With GGA-PBEsol, we obtain for delta-TiH₂ (ε_biax = -3% in the (001) plane) a ρ0λ within the basal plane of 14.50 10⁻¹⁶ Ω m², a product of resistivity and electron mean free path along the c direction of 17.55 10⁻¹⁶ Ω m², a strain energy Es of -1.370 meV per atom and an average in-plane stress (σxx + σyy)/2 (tensile > 0) of -1.180 GPa.

Calculations on Cs₃RbF₄ (cesium rubidium fluoride) (space group #221) with GGA-PBEsol yield a calculated energy gap of 5.24 eV.

Calculations on CuPd3 (space group Pm-3m) with GGA-PBEsol yield a density ρ of 11.51 g/cm3, an average distance from each atom to its closest neighbor of 2.693 Å, a lattice parameter a of 3.809 Å, an avg. distance from Pd to its 12 NNs of 2.693 Å and an avg. distance from Cu to its 12 NNs of 2.693 Å.

With DFT-LDA, we obtain for Nb₂TiC₃ (niobium titanium carbide) (space group #71) a mean atomic volume of 10.4 A^3/atom.

Calculations on In₄Sb₃As (space group #215) with GGA-PBE yield an enthalpy of formation of -0.14 eV/atom.

With PBE0@PBE, we obtain for ZnO (space group F-43m) (at 6 GPa) a calculated energy gap of 3.27 eV. Experiment gives ZnO (zinc blende, F-43m) at ambient pressure a band gap of 3.27 eV.

Calculations on zinc-blende ZnS (space group F-43m) (+3% uniaxial strain along [001]) with DFT-LDA yield a harmonic mean of the directional hole effective masses of 0.354 m0, a strain energy Es of 3.191 meV per atom and a uniaxial stress σ (positive in tension) of 2.030 GPa. When unstrained ZnS (zincblende, F-43m) is measured, the hole mass is 0.59 m_e (300 K).

With GGA-PBE, we obtain for CsIn (space group Fd-3m) an average vF of 3.284 10⁵ m/s.

Calculations on SnGeO4 (space group I41md) with GGA-PBEsol yield an isotropic aggregate VS of 3.812 km s⁻¹ and a ΘD (elastic) of 572.5 K.

With GGA-PBEsol, we obtain for α-quartz SiO₂ (ε_biax = -0.5% in the (0001) plane) a lowest optical-branch frequency at the BZ center (negative for an imaginary mode) of 125.8 cm⁻¹, a mean κ_lat (T = 300 K) of 5.449 W/mK, a κ_lat ⊥ c at 300 K of 4.239 W/mK, a lattice thermal conductivity in the c direction at 300 K of 7.869 W/mK and a lattice thermal conductivity (κxx + κyy + κzz)/3 at 300 K with one isotope per element of 5.460 W/mK. As measured, unstrained SiO2 (quartz, P3121) has a thermal conductivity of 7.6 W/(m K) (293 K), a thermal conductivity of 7.24 W/(m K) (single crystal, in the basal plane, 273 K) and a thermal conductivity of 11.4 W/(m K) (single crystal, along c, 273 K).

Calculations on LiF (lithium fluoride) (space group #225) with r²SCAN yield a mean atomic volume of 7.9 A^3/atom. When LiF (Fm-3m) is measured, the volume is 8.17 Å³/atom (diffraction).

With GGA-PBEsol, we obtain for hcp Hf (space group #194) (at 6 gigapascals) a ΘD (elastic) of 244.6 K. As measured, Hf (P63/mmc) at ambient pressure has a Debye temperature of 248 K (calorimetric, from low-temperature specific heat, high-purity sample).

Calculations on Ga (space group #64) (at 5 gigapascals) with r²SCAN (remark: doubtful) yield an average vF of 8.772 10⁵ m/s.

With WC, we obtain for YN (yttrium nitride) (space group #225) (at the lattice parameters of ScN) (remark: doubtful) a N(E) within ~0.2 eV of EF of 0.048 states/eV per atom.

With PET-OMAD-S (machine-learned potential), we obtain for InGa₂Sb₃ (indium gallium antimonide) (space group #119) (remark: without LO-TO splitting) an ω_max(Γ) of 206 cm⁻¹.

With GGA-PBEsol, we obtain for AlIn₃P₄ (aluminum indium phosphide) (space group #215) a polycrystalline shear modulus in the Voigt-Reuss-Hill approximation of 35.00 GPa, an aggregate Young's modulus Y (VRH) of 90.32 GPa, a maximum zone-centre vibrational frequency of the computational cell of 394.4 cm⁻¹, a mixing enthalpy with respect to F4̄3m InP and F4̄3m AlP of 7.727 meV per atom, a polycrystalline Poisson's ratio ν (Hill average) of 0.290 and an empirically estimated Vickers hardness of 5.284 GPa.

Calculations on W₂TaC₃ (tungsten tantalum carbide) (space group #187) with r²SCAN yield an electrical resistivity at 300 K of 27.9 micro-ohm cm.

Calculations on GaAlN₂ (gallium aluminum nitride) (space group #156) (ε_biax = +1% in the (112̄0) plane) with GGA-PBEsol yield a harmonic mean of the directional hole effective masses of 0.577 m0, a polycrystalline shear modulus in the Voigt-Reuss-Hill approximation of 111.8 GPa, an aggregate Young's modulus Y (VRH) of 279.2 GPa, a strain energy Es of 2.525 meV per atom and an average in-plane stress (σxx + σyy)/2 (tensile > 0) of 3.931 GPa.

Calculations on fluorite-type PtAl2 (space group Fm-3m) with r²SCAN yield a N(E) within ~0.2 eV of EF of 0.375 states/eV per atom, an average vF of 10.36 10⁵ m/s, a direction-averaged Drude plasma frequency of 8.152 eV and a directionally averaged resistivity–mean free path product of 8.218 10⁻¹⁶ Ω m².

With AM05, we obtain for Al₄AsSb₃ (space group #115) a calculated minimum vertical band gap of 0.883 eV.

Calculations on AlBP₂ (space group #115) with SCAN (remark: doubtful: it includes the strain energy of another functional's geometry) yield a mixing enthalpy with respect to F4̄3m BP and F4̄3m AlP of 280.6 meV per atom.

Calculations on B2 CoAl (under biaxial strain of +1.6% in the (001) plane, other dimensions fixed) with GGA-PBE yield a N(E) within ~0.2 eV of EF of 0.483 states/eV per atom, an average vF of 2.963 10⁵ m/s, a direction-averaged Drude plasma frequency of 3.885 eV, an in-plane Drude plasma frequency of 3.912 eV, a Drude plasma energy ħω_p along the c axis of 3.830 eV and a directionally averaged resistivity–mean free path product of 17.29 10⁻¹⁶ Ω m².

With GGA-PBE, we obtain for B1 ZrC (uniaxial strain ∥ [110]: +1.5%) a N(E) within ~0.2 eV of EF of 0.152 states/eV per atom, an average vF of 5.436 10⁵ m/s, a direction-averaged Drude plasma frequency of 3.154 eV, a directionally averaged resistivity–mean free path product of 32.01 10⁻¹⁶ Ω m², a strain energy Es of 3.468 meV per atom and a uniaxial stress σ (positive in tension) of 5.570 GPa.

With LDA (VWN), we obtain for rhombohedral Sb (space group R-3m) (-1% uniaxial strain along [1-100]) a calculated energy gap of 0.00 eV. When unstrained Sb (amorphous) is measured, the band gap is 0.1 eV.